Simulation summary

lithium copper phosphide (Li<sub>2</sub>CuP) (space group P6<sub>3</sub>/mmc) was studied in DFT (PBE), where its volume equals 13.6 A^3/atom. Experimentally, it has a volume of 13.67 Å³/atom (150 K, diffraction).
Within r2SCAN meta-GGA, LiHfSe2 (space group R-3m) is found to have a calculated band-gap energy of 0.00 eV.
Within r2SCAN meta-GGA, GdAu<sub>2</sub> intermetallic (space group P6/mmm) is found to have a magnetic moment of 2.49 μB/atom.
Pt2Te3 (space group R-3m) was studied in r2SCAN+rVV10, where its crystal density equals 10.70 g/cm^3, its decomposition energy ΔE<sub>d</sub> (compound minus competing phases) equals -2 meV atom⁻¹, its E<sub>coh</sub> equals 4.37 eV per atom and its N(E<sub>F</sub>) equals 0.26 per eV per atom.
NaCl-type GdN was studied in r2SCAN meta-GGA, where its crystal density equals 9.24 g/cm^3, its E<sub>coh</sub> equals 6.18 eV per atom and its N(E<sub>F</sub>) equals 0.03 per eV per atom. In the lab, it shows a density of 9.1 g/cm³ (cubic, 298 K).
Tl2S (space group R-3m) was studied in HSE06 hybrid DFT, where its calculated band-gap energy equals 0.00 eV. As measured, Tl2S (R-3) has a band gap of 1.2 eV.
Within r2SCAN meta-GGA, potassium silver chromium telluride (K<sub>2</sub>AgCrTe<sub>2</sub>) (space group Pccm) is found to have a ΔE<sub>f</sub> of -0.68 eV per atom.
spinel ZnFe<sub>2</sub>O<sub>4</sub> was studied in r2SCAN+U, where its energy gain ΔE of the lowest spin order identified, collinear or noncollinear, vs. the candidate's own order equals 0.6 meV per magnetic atom, its energy lowering due to spin noncollinearity with the structure frozen equals 0.7 meV per magnetic atom, its spin-spin angle θ<sub>ij</sub> of the nearest noncollinear pair equals 60 °, its energy gain of noncollinear order over the lowest collinear state equals 0.6 meV per magnetic atom, its noncoplanar energy gain ΔE vs. the lowest collinear or coplanar spin arrangement equals 0.0 meV per magnetic atom and its ΔE = E(FM) − E(lowest order, noncollinear included) equals 7 meV per magnetic atom.
lithium zinc indium selenide (LiZn<sub>2</sub>InSe<sub>4</sub>) (space group Pc) was studied in G0W0 with the Wannier-Mott model (from r2SCAN) (remark: with the Wannier-Mott model standing in for that equation), where its calculated optical band gap (G0W0-BSE) equals 2.69 eV.
sodium copper selenide (NaCu<sub>4</sub>Se<sub>4</sub>) (space group P4/mmm) was studied in r2SCAN+rVV10, where its magnetic moment equals 0.00 μB/atom.
Within r2SCAN meta-GGA, ScBe<sub>2</sub> intermetallic (space group P6/mmm) is found to have a ΔE<sub>f</sub> of -0.05 eV per atom.
Within GW (G0W0@HSE06), SrMg2As2 (space group P-3m1) is found to have a calculated band-gap energy of 2.51 eV.
Within HSE06 hybrid DFT, (P<sub>4</sub>S<sub>4</sub>)(NH<sub>3</sub>)<sub>2</sub> (space group P1) is found to have a calculated band-gap energy of 3.22 eV.
gamma′-TiCo<sub>3</sub> was studied in DFT (PBE), where its volume equals 11.7 A^3/atom. When TiCo3 (Pm-3m) is measured, the volume is 11.38 Å³/atom (diffraction).
scandium rhenium boride (ScReB<sub>4</sub>) (space group Cmmm) was studied in r2SCAN meta-GGA, where its crystal density equals 7.87 g/cm^3, its decomposition energy ΔE<sub>d</sub> (compound minus competing phases) equals 83 meV atom⁻¹, its E<sub>coh</sub> equals 6.68 eV per atom and its N(E<sub>F</sub>) equals 0.29 per eV per atom.
Within HSE06 hybrid DFT, lanthanum beryllium hydride (LaBe<sub>2</sub>H<sub>7</sub>) (space group C2/m) is found to have a calculated E<sub>g</sub> (direct) of 3.39 eV.
lead chromium osmium oxide (Pb<sub>2</sub>CrOsO<sub>6</sub>) (space group R-3) was studied in r2SCAN+rVV10, where its calculated E<sub>g</sub> (direct) equals 1.37 eV.
RbTi<sub>2</sub>HTe<sub>2</sub> (space group P4/mmm) was studied in r2SCAN+rVV10, where its crystal density equals 5.20 g/cm^3, its E<sub>coh</sub> equals 3.90 eV per atom and its N(E<sub>F</sub>) equals 0.472 per eV per atom.
ScCrSi (space group P4/nmm) was studied in r2SCAN meta-GGA, where its volume equals 17.1 A^3/atom.
Within HSE06 hybrid DFT, KIF (space group I4/mmm) is found to have a calculated E<sub>g</sub> (direct) of 2.28 eV.
PdSb2 (space group I4/mmm) was studied in r2SCAN meta-GGA, where its ΔE<sub>f</sub> equals -0.14 eV per atom.
neodymium osmium phosphide (NdOs<sub>2</sub>P<sub>2</sub>) (space group I4/mmm) was studied in r2SCAN meta-GGA (remark: 4f moments left out), where its magnetic moment equals 0.00 μB/atom.
Cs<sub>2</sub>SnSbAs (space group Ima2) was studied in HSE06 hybrid DFT, where its calculated E<sub>g</sub> (direct) equals 1.69 eV.
Within r2SCAN+rVV10, thorium iridium iodide (ThIrI) (space group P-3m1) is found to have a crystal density of 9.99 g/cm^3, a decomposition energy ΔE<sub>d</sub> (compound minus competing phases) of 30 meV atom⁻¹ and an E<sub>coh</sub> of 6.28 eV per atom.
Within HSE06 hybrid DFT, copper scandium tungsten oxide (CuScW<sub>2</sub>O<sub>8</sub>) (space group C2/c) is found to have a calculated band-gap energy of 2.27 eV.
Within r2SCAN meta-GGA, manganese iron boride (MnFe<sub>3</sub>B) (space group Cmcm) is found to have a maximum atomic magnetic moment μ<sub>max</sub> of 2.82 μ_B, a magnetic polarization J of 2.21 T, an absolute DOS spin polarization at E<sub>F</sub> of 35 % and a ferromagnetic stabilization energy relative to the lowest competing magnetic order of 6 meV per magnetic atom.
Within DD-RSH-CAM, antiperovskite Ca<sub>3</sub>PN (space group Pnma) is found to have a calculated band-gap energy of 2.41 eV.
Within HSEsol, Cs<sub>2</sub>Ag<sub>2</sub>BrCl<sub>5</sub> (space group I4mm) is found to have a volume of 28.6 A^3/atom.
mercury oxide (HgO) (space group R-3) was studied in HSE06 hybrid DFT, where its calculated band-gap energy equals 2.24 eV. As measured, HgO (Pnma) has a band gap of 2.15 eV (300 K).
Within r2SCAN meta-GGA, tin niobium sulfide (SnNb<sub>3</sub>S<sub>6</sub>) (space group P-3m1) is found to have a magnetic moment of 0.00 μB/atom.
scandium rhodium sulfide (ScRhS<sub>3</sub>) (space group P-1) was studied in r2SCAN meta-GGA, where its calculated band-gap energy equals 0.92 eV.
Within r2SCAN meta-GGA, lithium chromium hydride (Li<sub>2</sub>CrH<sub>6</sub>) (space group P-62m) is found to have a maximum atomic magnetic moment μ<sub>max</sub> of 1.49 μ_B, a magnetic polarization J of 0.00 T and a ferromagnetic stabilization energy relative to the lowest competing magnetic order of -22 meV per magnetic atom.